First-principles data

Crystal & Symmetry & Case & Method & Remark & Result & experimental value \\
\hline
AuCu3-type UPb$_3$ & - & - & optPBE-vdW & not the ground state & volume 29.0 Å³/atom & volume 27.49 Å³/atom (diffraction) \\
S3 Se3 Ti1 Zr2 & - & $\mathrm{Sn_{Zr}}$ (next to 3 S and 3 Se) in a sheet, 1 of 6 replaced & HSE06 & - & electron affinity 5.59 eV & - \\
Ag5 Ni3 & Cmmm, orthorhombic & - & PBEsol & - & Poisson's ratio (Hill average) 0.365; longitudinal speed of sound in a polycrystal 4.420 km/s; transverse speed of sound in a polycrystal 2.037 km/s; elastic Debye temperature 281.6 K & - \\
Ag2 F5 Zn1(001) surface & Cmcm, orthorhombic & 10.6 Å thin film & SOGGA & - & work function 6.87 eV & - \\
Al2 Hf1 Pd8 & Immm, orthorhombic & - & PBEsol & - & density of states within about 0.4 eV of the Fermi level 0.340 states/eV per atom & - \\
As1 Au1 S4 & P$\bar{1}$, triclinic & - & PET-OMat-S+D3(BJ) (machine-learned potential) & - & shear modulus (Hill average) 9.87 GPa; Young's modulus (Hill average) 25.14 GPa; Poisson's ratio (Hill average) 0.273 & - \\
Ag5Al2 & I4/mmm & (110) surface, 10.8 Å film & r2SCAN & - & work function 4.44 eV & - \\
Ni1 O4 V1 & C2/c, monoclinic & $\mathrm{Va_{O}}^{×}$ (3-fold site), 36-atom supercell & r2SCAN & - & net spin moment of the cell 7.999 μB; largest spin moment on one atom 1.329 μB & - \\
C3 Hf2 Zr2 & P$\bar{1}$, triclinic & $\mathrm{Vac_{C}}^{×}$ (next to 4 Hf and 2 Zr), 28-site supercell, all Δμ = 0 relative to the elemental phases & r2SCAN+rVV10 & - & formation energy 2.24 eV & - \\
Li3Ti4O8 & C2/m & Hf substituting for Ti (site 1 of 3), 25% Hf & LDA & - & density of states within about 0.4 eV of the Fermi level 0.267 states/eV per atom & - \\
Al5 Pd1 Y1 & P4/mmm, tetragonal & $\mathrm{N_{i}}^{×}$, 28-atom supercell & HSE06 & - & density of states within about 0.4 eV of the Fermi level 0.237 states/eV per atom & - \\
NaIn2GaF6 & Fm-3m & neutral In-on-Ga antisite, 40-atom cell & HSE06 & - & calculated widest gap near the Fermi level 3.841 eV; calculated gap between filled and empty levels 3.841 eV & - \\
Cr3 In1 Mg2 S8 & R$\bar{3}$m, rhombohedral & - & M05-2X & not the ground state & calculated widest gap near the Fermi level 4.554 eV; calculated gap between filled and empty levels 4.554 eV; largest spin moment on one atom 3.190 μB & - \\
F1 Ga1 S1 & Pnnm, orthorhombic & two-dimensional structure, 3-layer-thick film & PBEsol+D3 & - & ionization potential 8.49 eV & - \\
Bi1 Hf1 Mg1 & I4/mmm, tetragonal & $\mathrm{Cd_{Mg}}$, 25% Cd doping & r2SCAN & - & density of states within about 0.4 eV of the Fermi level 0.411 states/eV per atom & - \\
Se1 Si1 U1(100) surface & I4/mmm, tetragonal & 3.9 Å thin film & r2SCAN & - & density of states within about 0.2 eV of the Fermi level 0.829 states/eV per atom; spin polarisation near the Fermi level 47.34 %; largest spin moment on one atom 2.167 μB & - \\
Cd1 S2 Te3 Zn4 & Cm, monoclinic & - & WC & - & electron effective mass 0.10 m_e & - \\
La6Rh10Pt2Ga3As9 & C2 & middle pair & optB88-vdW & doubtful: it includes the strain energy of another functional's geometry & interaction energy of the pair (negative for attraction) -0.184 eV & - \\
La2O3 & R-3 & Y substituting for La (site 2 of 3), 1 in 12 & WC & - & calculated widest gap near the Fermi level 3.655 eV; calculated gap between filled and empty levels 3.655 eV & undoped La2O3 (P-3m1): band gap 6.0 eV \\
Zr2TiPtS8 & P2/m & - & HSE06+D3 & - & volume 21.1 Å³/atom & - \\
Li8 O16 Se1 Te3 & P2, monoclinic & - & PBEsol & - & formation energy -1.58 eV/atom & - \\
KRbSn2S3 & R-3m & - & MACE-MPA-0 (machine-learned potential) & - & elastic constant C44 3.37 GPa; highest zone-centre vibration of the computed cell 340.8 cm⁻¹; Poisson's ratio (Hill average) 0.324; longitudinal speed of sound in a polycrystal 3.049 km/s; transverse speed of sound in a polycrystal 1.556 km/s; elastic Debye temperature 156.1 K & - \\
Cu1 Hf1 Si4 Zr1 & - & (001)-oriented film, thickness ≈ 7 Å, indices referred to the ordered cell & PBEsol & - & density of states within about 0.2 eV of the Fermi level 0.448 states/eV per atom & - \\
W$_2$N (ditungsten nitride) & P6$_3$/mmc, hexagonal & $\mathrm{S_{N}}$, 1 of 8 replaced & PBEsol & - & substitution energy 1.75 eV & - \\